{"formula": "Cs4TlCl5", "sg": "I4", "case": "+2.4% uniaxial strain along [100], other dimensions held", "xc": "MS-B86bl", "computed electronic band gap [eV]": 4.72}
{"formula": "half-Heusler LuPdBi", "sg": "F-43m", "xc": "PET-OMat-S (machine-learned potential)", "remark": "without LO-TO splitting", "ω_max(Γ) [cm^-1]": 135}
{"formula": "trigonal LiSrCuF6", "sg": "P312", "case": "+0.75% uniaxial strain along [1-100]", "xc": "DFT-PBEsol", "volume [Å³ per atom]": 13.1}
{"formula": "orthorhombic MgZn3Te2SSe", "sg": "Amm2", "xc": "hybrid DFT (HSE06)", "hole effective mass mh* harmonically averaged over directions [m_e]": 0.317, "polycrystalline shear modulus in the Voigt-Reuss-Hill approximation [GPa]": 23.35, "E_Hill [GPa]": 61.01, "highest Γ-point phonon frequency of the simulation cell [cm^-1]": 337.5, "alloy formation enthalpy from the Amm2 parent compounds MgZn3S3Se and MgZn3Te3Se [meV/atom]": 0.177, "VRH Poisson's ratio": 0.307}
{"formula": "tetragonal La2AlTe", "sg": "P4/mmm", "xc": "PET-OMat-S (machine-learned potential)", "elastic stiffness constant C11 [GPa]": 60.83, "elastic stiffness constant C12 [GPa]": 66.12, "elastic stiffness constant C13 [GPa]": 13.33, "elastic stiffness constant C33 [GPa]": 114.5, "elastic stiffness constant C44 [GPa]": 9.20}
{"formula": "orthorhombic NbMo2C", "sg": "Cmcm", "xc": "DFT (r2SCAN)", "D_calc [g cm⁻³]": 9.276, "mean nearest-neighbor separation [Å]": 2.295, "unit cell dimension a [Å]": 3.128, "b lattice parameter [Å]": 9.281, "cell parameter along the c axis [Å]": 7.322, "⟨d⟩ from the Mo site to its 5 NNs [Å]": 2.435}
{"formula": "trigonal TlSiS3", "sg": "P-31m", "xc": "HISS", "computed electronic band gap [eV]": 1.21}
{"formula": "NbCu", "sg": "P4/mmm", "xc": "DFT-PBEsol", "remark": "without LO-TO splitting", "ω_max(Γ) [cm^-1]": 239}
{"formula": "orthorhombic Zn3Se2Te", "sg": "Pmm2", "xc": "DFT (LDA)", "formation energy from the elements [eV/atom]": -0.58}
{"formula": "monoclinic ordered HgGa0.5Al0.5", "sg": "C2/m", "xc": "HSE03", "computed electronic band gap [eV]": 0.00}
{"formula": "HfV2C2N", "sg": "P3m1", "xc": "DFT (r2SCAN)", "c-axis resistivity scaling figure of merit (ρ0λ) [10⁻¹⁶ Ω m²]": 46.78}
{"formula": "rock-salt InP", "sg": "Fm-3m", "case": "+1% biaxial strain in the (110) plane", "xc": "DFT-PBEsol", "remark": "without LO-TO splitting", "ω_max(Γ) [cm^-1]": 174, "observed": "InP (F-43m): highest zone-centre phonon 304 cm⁻¹ (at room temperature, by Raman scattering, on a single crystal)"}
{"formula": "Ta5Nb", "sg": "P4/mmm", "xc": "DFT-PBEsol", "computed electronic band gap [eV]": 0.00}
{"formula": "orthorhombic PdCuS2", "sg": "Pmna", "case": "on the lattice of PtCuS2", "xc": "MS-PBEl", "D(E) averaged from about 0.2 eV below to about 0.2 eV above EF [states/eV per atom]": 0.281}
{"formula": "monoclinic ordered In2Se2.5S0.5", "sg": "Cm", "case": "-2.4% uniaxial strain along [010]", "xc": "HSE06+D3(BJ)", "computed electronic band gap [eV]": 1.14}
{"formula": "orthorhombic Ag4Al3", "sg": "Immm", "case": "+2% biaxial strain in the (001) plane, other dimensions held", "xc": "EAM (force field)", "remark": "doubtful: it relaxed to a cell whose proportions differ from the given one's by over 8%; without LO-TO splitting", "ω_max(Γ) [cm^-1]": 231}
{"formula": "tetragonal ordered Sc0.75Ga0.25N", "sg": "I4/mmm", "case": "at 2.5 GPa", "xc": "TASK", "computed smallest direct gap [eV]": 1.426}
{"formula": "V5Mo", "sg": "P-3m1", "case": "-1.2% biaxial strain in the (0001) plane", "xc": "DFT (r2SCAN)", "lowest zone-center optical phonon frequency (negative if imaginary) [cm^-1]": 186.8}
{"formula": "orthorhombic In2SnTeO8", "sg": "Cmmm", "xc": "DFT-PBEsol", "me* [m_e]": 0.18}
{"formula": "orthorhombic Ag5Ge", "sg": "Amm2", "xc": "hybrid DFT (HSE06)", "computed electronic band gap [eV]": 0.00}
{"formula": "MgPb2I6", "sg": "C2/m", "case": "+1.5% uniaxial strain along [010]", "xc": "HSE06+D3(BJ)", "remark": "without LO-TO splitting", "ω_max(Γ) [cm^-1]": 218}
{"formula": "tetragonal RbKZnO2", "sg": "I4mm", "xc": "DFT-PBEsol", "volume [Å³ per atom]": 21.3}
{"formula": "orthorhombic Cs2PdTe2", "sg": "Immm", "xc": "RS-DDH+SOC", "computed electronic band gap [eV]": 1.40}
{"formula": "CH4", "sg": "C2/c", "case": "at 6 GPa", "xc": "HSE06+D3", "volume [Å³ per atom]": 6.0}